DFT results

We ran GGA-PBEsol on Si2GeO6 (C222, #21) and found that its average volume per atom is 14.6 Å3/atom.
We ran r2SCAN meta-GGA on ThAg2N2 (P-3, #147) (at 6 GPa) and found that its mh* (harmonic average over directions) is 1.067 m_e.
We ran GGA-PBEsol on Ta2O5 (tantala) (Cmmm, #65) and found that its average volume per atom is 13.8 Å3/atom. Measurements on Ta2O5 (Pmmm) find a volume of 12.73 Å³/atom (diffraction).
When TaRbCs2S8 (I-42m, #121) is calculated with GGA-PBE, the mh* (harmonic average over directions) is 1.457 m_e.